- monoclinic BiSbTe3 in No. 12, two-dimensional (2D) nanosheet, 2 monolayers: PBEsol+D3 ionization energy 4.70 eV
- orthorhombic PtSn4 intermetallic in No. 68, (001)-oriented surface, 12.8 Å slab: DFT-PBEsol density of states within about 0.2 eV of the Fermi level 0.464 states/eV per atom
- Pb2SSe in R-3m: DFT-PBE computed band gap 0.46 eV; vs experimental value: PbS0.5Se0.5 (alloy, Fm-3m): band gap = 0.33 eV (300 K)
- ordered W0.5Mo0.5Se1.5S0.5, two-dimensional (2D) nanosheet: DFT (r2SCAN) (remark: doubtful) electron affinity 3.73 eV
- monoclinic cobalt palladium silicide (CoPdSi2) in No. 11, (010)-oriented surface, 4.9 Å slab: PET-OMat-S (machine-learned potential) surface energy 1.65 J/m2
- triclinic tantalum molybdenum selenide (Ta3MoSe8) in No. 1: PBE+D3(BJ) lattice constant a 3.394 Å, lattice constant b 5.878 Å, lattice constant c 12.62 Å
- B6C3Se2S, two-dimensional (2D) nanosheet: DFT (LDA) (remark: doubtful) ionization energy 4.87 eV
- BiF5 in I4/m: PBE+D3(BJ) volume 15.6 Å³/atom; vs experimental value: volume = 15.26 Å³/atom (diffraction)
- tetragonal ordered Hf0.75Zr0.25O2 in No. 121, neutral V_{O} (next to 2 Hf), supercell size: 24 atoms: vdW-DF-cx computed widest gap near the Fermi level 2.544 eV, computed gap between filled and empty levels 1.096 eV
- rhombohedral gallium aluminum oxide (GaAlO3) in No. 161, (11-20)-oriented surface, 9.8 Å slab: DFT-PBEsol ionization energy 7.11 eV
- 4H-Ag in No. 194, (0001)-oriented surface, 12.1 Å slab: DFT-PBEsol surface energy 1.15 J/m2; vs experimental value: Ag (Fm-3m): mean surface energy = 1.14 J/m² (crystal-vapour)
- orthorhombic chromium molybdenum boride (Cr2MoB12) in No. 71: DFT-PBE (remark: doubtful: it includes the strain energy of another functional's geometry) energy of mixing from CrB4 and MoB4 in the Immm structure 18.82 meV/atom